As measured, DyMg2 (P63/mmc) has a volume of 25.53 Å³/atom (diffraction). According to r²SCAN, C14 Laves phase DyMg2 (P63/mmc) has a volume of 25.8 Å³ per atom.

At the r²SCAN level, CeY3S6 (P21/m, No. 11) shows an electron mass (along b) of 0.52 m_e, an electron mass (at 5° from the normal to the ab plane) of 0.95 m_e and an electron mass (at 5° from a) of 1.7 m_e.

At the r²SCAN level, Hf2AlSi (Amm2) shows a formation energy of -0.67 eV per atom.

According to r²SCAN, Hf2Cu7 (C2/m, No. 12) has a colour CIELAB (L*) of 81, a colour CIELAB (a*) of 2, a colour CIELAB (b*) of 5 and a colour CIELAB (C*) of 5.

At the r2SCAN+rVV10 level, CsRhIrSb2 (I-4m2, No. 119) shows an electrons per atom (filled shells, Cs 5p) of 5.9, a band centre from the Fermi level (filled shells, Cs 5p) of -10.09 eV, an electrons per atom (filled shells, Rh 4d) of 8.4, a band centre from the Fermi level (filled shells, Rh 4d) of -2.98 eV, an electrons per atom (filled shells, Ir 5d) of 8.2 and a band centre from the Fermi level (filled shells, Ir 5d) of -3.21 eV.

At the r²SCAN level, Y5Tl4In (P4/mmm, No. 123) shows a formation energy of -0.49 eV per atom.

According to r2SCAN+rVV10, In3SnBi4 (C2/m, No. 12) has a mean Bader basin volume (In) of 26.2 Å³, a mean Bader basin volume (Sn) of 29.7 Å³ and a mean Bader basin volume (Bi) of 33.1 Å³.

According to r2SCAN+rVV10 shifted to the HSE06 gap, TlYIn2Br6 (R3, No. 146) has an onset of direct absorption at 1 per μm of 3.65 eV, a theoretical onset above band gap of 0.09 eV, an onset of direct absorption at 10 per μm of 3.90 eV, a direct absorption at 589 nm of 0.00 per μm and an efficiency of an ideal solar cell 0.5 μm thick by direct absorption of 0.7 %.

According to r2SCAN+U, ZnCoFe4O8 (R3m, No. 160) has a formation energy of -1.63 eV per atom.

At the r²SCAN level, ordered Y2CTe0.5Se0.5 (P-6m2, No. 187) shows a colour CIELAB (L*) of 66, a colour CIELAB (a*) of -6, a colour CIELAB (b*) of 6 and a colour CIELAB (C*) of 9.

According to r²SCAN, NaAgMoO4 (Pnma, No. 62) has a mean Bader charge (Na) of 0.90 e, a mean Bader charge (Ag) of 0.70 e, a mean Bader charge (Mo) of 2.67 e and a mean Bader charge (O) of -1.07 e.

According to r²SCAN, YAu2ZnGa (I-4m2, No. 119) has an electrons per atom (filled shells, Ga 4s) of 1.5, a band centre from the Fermi level (filled shells, Ga 4s) of -6.55 eV, an electrons per atom (filled shells, Ga 4p) of 2.7 and a band centre from the Fermi level (filled shells, Ga 4p) of -3.55 eV.